AuZn2Al in I-4m2, on the lattice of CuZn2Al by HSE06 => density of states within about 0.2 eV of the Fermi level 0.314 states/eV per atom, mean Fermi velocity 10.31 10⁵ m/s
CuNiCo in I4mm, #107 by AM05 => density of states within about 0.2 eV of the Fermi level 0.897 states/eV per atom, mean Fermi velocity 3.150 10⁵ m/s, spin polarisation near the Fermi level -64.83 %, largest spin moment on one atom 1.620 μB
β-gallium monoselenide, under uniaxial strain of -1.5% in the [1-100] direction by r2SCAN+D3(BJ) => calculated smallest direct gap 1.635 eV; vs expt.: unstrained GaSe (P63/mmc): smallest direct gap = 1.97 eV (powder, diffuse reflectance)
Al3Ti6CN2 in Cm, #8 by r2SCAN => density 4.239 g/cm³, mean distance to the nearest neighbour 2.266 Å, lattice constant a 5.192 Å, lattice constant b 8.992 Å, lattice constant c 7.065 Å, β of the conventional cell 104.2 °
Zr3S5Te in P3m1, #156 by HSE06+D3(BJ) => calculated band gap 0.0 eV
Ir3Mg2Sb in P-3m1, #164 by r2SCAN => calculated band gap 0.0 eV
Co4Pt5 in I4/mmm by PBEsol+DMFT => largest lasting moment of a d shell in the paramagnet 1.234 μB, largest instantaneous moment of a d shell 1.786 μB, mass enhancement of the quasiparticles 2.510
Pt2ZrS2Se4 in C2/m, #12 by rVV10 => lowest optical phonon at the zone centre (negative if imaginary) -66.05 cm⁻¹